Calculations on Ta5TiC6 in C2/m, monoclinic (+3% biaxial strain in the (001) plane, other dimensions held) with GGA-PBEsol yield a density of states within about 0.4 eV of the Fermi level of 0.334 states/eV per atom, an energy relative to the unstrained cell of 44.27 meV/atom and a mean in-plane stress, positive in tension of 20.62 GPa.
Calculations on Gd3Cu8In in P63/mmc with PBE+U yield a net magnetic moment of 1.9 μB per atom.
With GGA-PBEsol, we obtain for GaAl3P2As2 in Pm, monoclinic (+1.6% uniaxial strain along [001]) a lowest optical phonon at the zone centre (negative if imaginary) of 71.34 cm⁻¹.
With PBE+U, we obtain for orthorhombic lanthanum manganite a formation energy of -3.0 eV per atom. In experiments on LaMnO3 (Pnma), the formation enthalpy is -1425 kJ/mol (298.15 K, experimental standard enthalpy).